Simulation summary

When a freestanding sheet of NaAgBi₂Cl₈ is calculated with DFT (PBEsol), the theoretical energy band gap is 1.60 eV.

We ran HSE06@PBE on the (0001) surface of alpha-quartz SiO2 in P3221 (7.3 Å film) and found that its theoretical energy band gap is 5.52 eV. As measured, bulk SiO2 (P3121) has a band gap of 8.6 eV (XPS valence edge plus core-level electron energy loss onset).

We ran DFT (PBE) on ordered Ge₀.₅Si₀.₅O₂ in Pmn2₁, No. 31 and found that its theoretical energy band gap is 2.82 eV.

We ran DFT (PBE) on a (100)-oriented surface of Co₃PdGe₄ in C2/m, No. 12 (11.6 Å slab) and found that its theoretical energy band gap is 0.00 eV.

When In2AlAs2Sb in Imm2 is calculated with DFT-LDA (remark: doubtful: the gap is so narrow that the bands may be crossed or inverted), the theoretical energy band gap is 0.07 eV.

We ran DFT (PBEsol) on a (11-20)-oriented surface of indium nitride (9.0 Å slab) and found that its theoretical energy band gap is 0.38 eV. In experiments on bulk InN (P63mc), the band gap is 0.7 eV (photoluminescence).

When MnZnBr₄ in P2/m, No. 10 is calculated with HSE06 hybrid DFT, the theoretical energy band gap is 3.67 eV.

When a freestanding sheet of cadmium chloride in R-3m, No. 166 (3 monolayers) is calculated with HSE06@PBE, the theoretical energy band gap is 4.93 eV. Experimentally, bulk CdCl2 (R-3m) has a band gap of 6.4 eV (single crystal, near-normal-incidence reflectance).

We ran DFT (PBEsol) on the (001) surface of NiSeS in P21/c (11.4 Å film) and found that its theoretical energy band gap is 0.00 eV.

We ran PBE0@PBE on ordered InSe₀.₅S₀.₅ in R3m, No. 160 and found that its theoretical energy band gap is 1.76 eV.

We ran PBE+D3(BJ) on AlB₃N₂P₂ in P2₁/m, No. 11 and found that its theoretical energy band gap is 0.93 eV.

When a (0001)-oriented surface of α-quartz germanium dioxide in P3₂21, No. 154 (11.4 Å slab) is calculated with HSEsol, the theoretical energy band gap is 5.50 eV. Experimentally, bulk GeO2 (hexagonal, quartz type, P3121) has a band gap of 6.6 eV.

When CsPbBr₂Cl in P4/mmm, No. 123 is calculated with HSE03, the theoretical energy band gap is 2.31 eV. In the lab, CsPbBr2Cl (phase not stated) shows a band gap of 2.57 eV (polycrystal).

We ran DFT (PBE) on a freestanding sheet of CrPtSe₄ and found that its theoretical energy band gap is 0.00 eV.

We ran HSE06 hybrid DFT on a freestanding sheet of ordered Hf₀.₅Ti₀.₅S₃ and found that its theoretical energy band gap is 1.50 eV.

We ran PBE+D3(BJ) on a freestanding sheet of BiSbTe₃ in C2/m, No. 12 (2 monolayers) and found that its theoretical energy band gap is 0.44 eV.

We ran DFT (PBEsol) on a (100)-oriented surface of Nb₃Ga₂ in P4/mbm, No. 127 (10.4 Å slab) and found that its theoretical energy band gap is 0.00 eV.

When La2AlFeO6 in P4/mmm is calculated with DFT (PBE), the theoretical energy band gap is 0.00 eV.

We ran AM05 on a slab model of the (001) surface of CuAuSn (~13 Å thick, outermost Sn replaced by Si) and found that its theoretical energy band gap is 0.00 eV.

When a (001)-oriented surface of rock-salt lutetium monosulfide (15.9 Å slab) is calculated with r2SCAN+D3(BJ)+SOC, the theoretical energy band gap is 0.00 eV.

When rhombohedral germanium selenide in R3m, No. 160 is calculated with DFT (PBEsol), the theoretical energy band gap is 0.47 eV. When GeSe (Pnma) is measured, the band gap is 1.08 eV (powder, optical reflectance).

We ran DFT-LDA on monoclinic hafnium oxide and found that its theoretical energy band gap is 3.83 eV. In experiments on HfO2 (P21/c), the band gap is 6.0 eV (monoclinic, approximate).

When ordered GeS₁.₅Se₀.₅ in P1, No. 1 is calculated with PBE0@PBE, the theoretical energy band gap is 3.98 eV.

We ran HSE06@PBE on a freestanding sheet of epsilon-gallium selenide (3 monolayers) and found that its theoretical energy band gap is 1.93 eV. Experimentally, GaSe (monolayer, P-6m2) has a band gap of 3.5 eV (monolayer, film, scanning tunnelling spectroscopy).